Within r²SCAN, TiIrGeSi (Cmmm) is found to have a DOS near EF (about ±0.2 eV) of 0.664 states/eV per atom.

Within B3LYP, NaLiTeO4 (I-4, tetragonal) (uniaxially strained by +2.4% along [110]) is found to have a V/N of 16.9 Å3/atom.

Within DD-RSH-CAM, Rb4SeTe (R-3m) (-3.6% biaxial strain in the (11-20) plane, other dimensions held) is found to have a theoretical band gap of 3.88 eV.

Sc2S (P6_3mc, hexagonal) was studied in r²SCAN, where its formation energy per atom equals -1.41 eV atom⁻¹.

In experiments on GeTe (distorted rock salt, R3m), the band gap is 0.6 eV. GeTe (Pmn2_1, orthorhombic) was studied in r2SCANh, where its theoretical band gap equals 0.95 eV.

Within PBEsol, NiRh2 (I4/mmm, tetragonal) (keeping the IrRh2 lattice) is found to have a net magnetization of 0.32 Bohr magnetons per atom.

Within PBEsol, YCs2BiSeS3 (Pm, monoclinic) is found to have a transverse wave speed cT in a polycrystalline solid of 2.138 km s⁻¹ and a Debye temperature from elastic constants of 228.6 K.

Within PBEsol, NiAsTe (Pmn21) (on the lattice of NiAsSe) (remark: without LO-TO splitting) is found to have an ω_max(Γ) of 318 cm-1.

BaGaAlS4 (P4/nbm) was studied in PBEsol, where its static relative permittivity equals 8.6.

RhGeO4 (Cmmm) was studied in HSE06 (remark: without LO-TO splitting), where its ω_max(Γ) equals 839 cm-1.

Within MACE-MPA-0 (machine-learned potential), BaCaPd4Zn4 (Cmmm, orthorhombic) is found to have a bulk modulus of 60 GPa.

RbSiH2 (C2) was studied in HSE06 (remark: without LO-TO splitting), where its ω_max(Γ) equals 1939 cm-1.

Within HISS, Mg2PbSiSb4 (I-4, tetragonal) is found to have a theoretical direct band gap of 1.179 eV and a reciprocal of the direction-averaged inverse hole effective mass of 0.243 m_0.

Within r2SCAN+SOC, Cd3SnS4 (I-42m) is found to have a theoretical direct band gap of 1.826 eV.

Within PBEsol, Ba4PbO5 (I4, tetragonal) is found to have a lowest q = 0 optical phonon frequency ν_opt (minus sign if imaginary) of -53.12 cm-1, an average electronic part of the relative permittivity of 5.014, a long-wavelength index of refraction (isotropic average) of 2.239 and a birefringence n∥ − n⊥ relative to the optic axis of -0.052.

Within AM05, Cu6BSn2 (Fm-3m, cubic) (remark: doubtful) is found to have a DOS near EF (about ±0.2 eV) of 0.343 states/eV per atom.

Within HISS, YLuCo4Ge4 (Cmmm, orthorhombic) is found to have a longitudinal wave velocity of the polycrystalline aggregate of 5.775 km s⁻¹, a transverse wave speed cT in a polycrystalline solid of 3.456 km s⁻¹ and a Debye temperature from elastic constants of 461.6 K.

Within PBEsol, MgB2GeN4 (I-42m, tetragonal) is found to have a lowest q = 0 optical phonon frequency ν_opt (minus sign if imaginary) of 313.0 cm-1, an average electronic part of the relative permittivity of 5.376, a long-wavelength index of refraction (isotropic average) of 2.318 and a birefringence n∥ − n⊥ relative to the optic axis of 0.098.

Within r²SCAN, Cu2InAlS2Se2 (P1, triclinic) is found to have a reciprocal of the direction-averaged inverse hole effective mass of 0.505 m_0.

HgIn2Te2Se2 (P2, monoclinic) was studied in optB88-vdW, where its electron effective mass equals 0.07 m_0.

Within r²SCAN, MgZnSe2 (R3m, rhombohedral) (pressure: 6 GPa) is found to have a theoretical direct band gap of 2.592 eV.

MgAl2Te4 (R-3m, rhombohedral) was studied in r2SCAN+D3(BJ) (remark: without LO-TO splitting), where its ω_max(Γ) equals 408 cm-1.

Within MS-PBEl, CaCu3B2 (P6/mmm) is found to have a V/N of 12.1 Å3/atom.

Within r²SCAN, Ti2Ru3PtAl2 (I-4m2, tetragonal) is found to have a crystallographic density Dx of 9.614 g/cm^3, a nearest-neighbor distance averaged over all atoms of 2.612 Å, a unit-cell edge length a of 4.277 Å, a lattice parameter c of 12.24 Å and an average Pt-site bond length (8 nearest neighbors) of 2.657 Å.

Mg2ThS4 (Cmmm, orthorhombic) was studied in SevenNet-l3i5 (machine-learned potential), where its formation energy per atom equals -1.52 eV atom⁻¹.

Ruddlesden–Popper Sr4Ti3O10 (-1.6% (110) biaxial strain) was studied in PBEsol, where its V/N equals 12.2 Å3/atom.

MgCu6In (P-6m2) was studied in r²SCAN, where its unit-cell edge length a equals 5.350 Å, its lattice parameter c equals 4.325 Å, its crystallographic density Dx equals 8.060 g/cm^3 and its nearest-neighbor distance averaged over all atoms equals 2.575 Å.

Within HSE06, CoPtCu10 (C2/m, monoclinic) (pressure: 6 GPa) is found to have a theoretical band gap of 0.00 eV.

Sn3Si2Ge (Imm2, orthorhombic) (-0.5% (001) biaxial strain) was studied in PBEsol, where its lowest q = 0 optical phonon frequency ν_opt (minus sign if imaginary) equals 56.49 cm-1.

Within SevenNet-0 (machine-learned potential), BaHfAs2O8 (C2/m, monoclinic) (remark: without LO-TO splitting) is found to have an ω_max(Γ) of 909 cm-1.

Experiment gives BaCuF4 (Cmc21) a volume of 14.46 Å³/atom (diffraction). Within WC, BaCuF4 (P4/mbm, tetragonal) is found to have a V/N of 16.2 Å3/atom.

In2Ni2Te (P-6m2, hexagonal) was studied in r²SCAN, where its DOS near EF (about ±0.2 eV) equals 0.536 states/eV per atom, its near-EF spin polarization equals -17.24 %, its Voigt–Reuss–Hill shear modulus equals 23.24 GPa, its Young's modulus (Voigt–Reuss–Hill average) equals 63.91 GPa, its elastic constant C11 equals 134.2 GPa and its elastic constant C12 equals 70.50 GPa.